Li6P2Te3Se5 (P1) was studied in BLYP, where its energy of formation equals -0.8 eV/atom.

TaNb₃Ti₂C₆ (No. 12) was studied in r2SCAN, where its energy of formation equals -0.9 eV/atom.

When VS (phase not stated) is measured, the formation enthalpy is -45 kcal/mol (298 K). MnP-type VS was studied in HSE06 (remark: doubtful: it includes the strain energy of another functional's geometry), where its energy of formation equals -1.0 eV/atom.

Y₄Sb₃Bi (No. 221) was studied in PET-OMat-S (machine-learned potential), where its energy of formation equals -1.1 eV/atom.

YAgSe₂ (No. 113) was studied in HSE06, where its energy of formation equals -1.5 eV/atom.

Within MS0, TaMoS3Se (Pmc21) (remark: doubtful: it includes the strain energy of another functional's geometry) is found to have an energy of formation of -0.9 eV/atom.

BaSrMgS2Br2 (Cmcm) was studied in PBEsol, where its energy of formation equals -2.0 eV/atom.

Experiment gives Co2Al5 (P63/mmc) a formation enthalpy of -290 kJ/mol (experimental value quoted from de Boer et al.). Within HSE06, Co₂Al₅ (No. 194) is found to have an energy of formation of -0.3 eV/atom.

Within SG4, MgZrSe2 (P63/mmc) (remark: doubtful: it includes the strain energy of another functional's geometry) is found to have an energy of formation of -1.3 eV/atom.

When CoSe2 (Pa-3) is measured, the formation enthalpy is -92.5 kJ/mol (298.15 K, from cell measurements at 343 to 431 K, electrochemical cell). Within PBEsol, CoSe2 (C2/m) is found to have an energy of formation of -0.4 eV/atom.

RuB (Immm) was studied in GAM (remark: doubtful: it includes the strain energy of another functional's geometry), where its energy of formation equals -0.3 eV/atom.

Within SevenNet-0 (machine-learned potential), CrMn2Ga (P4/mmm) (remark: doubtful: it relaxed to a cell whose proportions differ from the given one's by over 8%) is found to have an energy of formation of -0.1 eV/atom.

Tl₂MnSnBr₆ (No. 148) was studied in PBEsol, where its energy of formation equals -0.9 eV/atom.

Within MACE-MPA-0 (machine-learned potential), V₃Ir (No. 225) is found to have an energy of formation of -0.4 eV/atom.

Hf₄AgAu₃Cu₁₆ (No. 215) was studied in PBEsol, where its energy of formation equals -0.3 eV/atom.

Ca₆La₃Al₂GaN₃ (No. 12) was studied in HSE06, where its energy of formation equals -0.7 eV/atom.

MgZr₃Sc₃Sn (No. 6) was studied in PBEsol, where its energy of formation equals -0.2 eV/atom.

Within TM, NaZrS2 (R-3m) (remark: doubtful: it includes the strain energy of another functional's geometry) is found to have an energy of formation of -1.6 eV/atom.

Ru₃Ir (No. 187) was studied in OFR2 (remark: doubtful: it includes the strain energy of another functional's geometry), where its energy of formation equals 0.0 eV/atom.

Within r2SCAN, Sc₃RhCo₂ (No. 123) is found to have an energy of formation of -0.6 eV/atom.

FrICl₂ (No. 166) was studied in LAK (remark: doubtful: it includes the strain energy of another functional's geometry), where its energy of formation equals -1.4 eV/atom.

Pd₈Au₂Te (No. 12) was studied in r2SCAN, where its energy of formation equals -0.2 eV/atom.

Within r2SCAN, Sc₈Cd₃Ag (No. 12) is found to have an energy of formation of -0.2 eV/atom.

Within vdW-DF3-opt2, Zr₂ZnSi (No. 38) (remark: doubtful: it includes the strain energy of another functional's geometry) is found to have an energy of formation of -0.6 eV/atom.

Within r2SCAN, Sc₆Ru₅ (No. 71) is found to have an energy of formation of -0.5 eV/atom.

Cu₄Cd₂Si₂Te₃Se₅ (No. 8) was studied in LDA (remark: doubtful: it includes the strain energy of another functional's geometry), where its energy of formation equals -0.2 eV/atom.

Within r²SCAN+rVV10, Mg₂In₃ (No. 166) is found to have an energy of formation of -0.1 eV/atom.

HgGaTeI (No. 156) was studied in rVV10, where its energy of formation equals -0.4 eV/atom.

Within PET-OMat-S (machine-learned potential), RuPt (No. 123) is found to have an energy of formation of 0.1 eV/atom.

Within r2SCAN, Ta₅VFeIr (No. 25) is found to have an energy of formation of -0.2 eV/atom.

Within LDA, a 2D form of TaMoS₃Te (No. 10) (1 layer thick) (remark: doubtful: it includes the strain energy of another functional's geometry) is found to have an energy of formation of -0.9 eV/atom.

Within BEEF-vdW, CaPtGe (No. 198) is found to have an energy of formation of -0.8 eV/atom.